AgTe3 (R3m): calculated and measured properties

Lattice constant a
- calculated, DFT-PBEsol: 4.076 Å
- expt.: 8.645 Å (diffraction)

Volume
- calculated, DFT-PBEsol: 26.79 Å³/atom
- calculated, AM05: 27.48 Å³/atom
- calculated, PET-MAD-S 1.6 (machine-learned potential): 28.28 Å³/atom
- expt.: 28.44 Å³/atom (diffraction)

Lattice constant c
- calculated, DFT-PBEsol: 22.35 Å
- expt.: 5.272 Å (diffraction)